Simulation summary

| compound | space group | system | theory | remark | result | measured |
|---|---|---|---|---|---|---|
| MoO8V2 | Cmm2, no. 35 | -1.5% uniaxial strain parallel to [010] | LAK | - | computed Eg^dir 1.857 eV | - |
| Ba2LaFeO6 | Fm-3m | - | BLYP | not the ground state | volume 15.7 Å³/atom | - |
| Au4Sc | I4/m, no. 87 | +2.4% uniaxial strain parallel to [110] | PET-OMat-S (machine-learned potential) | - | strain energy 2.982 meV per atom; axial stress under uniaxial loading (tensile positive) 2.176 GPa | - |
| PdPtTa10 | C2/m, no. 12 | - | DFT (LDA) | - | D(E) averaged from about 0.4 eV below to about 0.4 eV above EF 0.882 states/eV per atom | - |
| BaFe2Se4 | I4/m, no. 87 | - | PBEsol+SOC | not the ground state | maximum local spin moment 2.278 μB; max. abs. orbital moment on a single atom 0.109 μB | ordered moment = 2.09 μB (for Fe, 2 K, neutron powder diffraction) |
| F8SiSr2 | C2/m, no. 12 | +3% uniaxial strain parallel to [001] | DFT (r2SCAN) | without LO-TO splitting | ω_max(Γ) 801 cm-1 | - |
| BaSrZn2O2S2 | P3m1 | - | MACE-MPA-0 (machine-learned potential) | - | ΔEf -1.86 eV per atom | - |
| Ba3STe2 | P-3m1, no. 164 | - | AM05 | - | computed energy gap 1.54 eV | - |
| MgPt6Sn | P4/mmm, no. 123 | using the MgPt6Al cell parameters | DFT (PBEsol) | - | D(E) averaged from about 0.2 eV below to about 0.2 eV above EF 0.634 states/eV per atom | - |
| AlHfS | P4/nmm, no. 129 | - | r2SCAN+rVV10 | - | volume 17.6 Å³/atom | - |
| Pt2IBr3 | P1 | -1% biaxial strain in the (001) plane | DFT (r2SCAN) | - | lowest zone-center optical phonon frequency (negative if imaginary) 30.04 cm-1; ⟨ε∞⟩ 6.375; mean long-wavelength refractive index 2.525 | - |
| CsVF3 | Pm-3m | - | HISS | - | Debye temperature from elastic wave velocities 377.4 K | - |
| Ca2GeSe4Sn | P2/m, no. 10 | -0.75% (001) biaxial strain | DFT (r2SCAN) | - | strain energy 0.794 meV per atom; average in-plane stress (tensile positive) -0.662 GPa | - |
| Sn3Si2Ge2C3 | Cm | - | DFT (PBEsol) | - | D(E) averaged from about 0.4 eV below to about 0.4 eV above EF 0.193 states/eV per atom; maximum phonon frequency at Γ (simulation cell) 735.3 cm-1 | - |
| AgAuSc | I4mm, no. 107 | - | DFT (r2SCAN) | - | ρab (phonon-limited, 300 K) 9.580 μΩ·cm; ρph(300 K) along c 11.03 μΩ·cm; electron-phonon interaction constant lambda 0.161; electron mean free path (EMFP) at 300 K 17.30 nm | - |
| As2Ge2O | Cmc2_1, no. 36 | - | DFT (LDA) | - | volume 19.9 Å³/atom | - |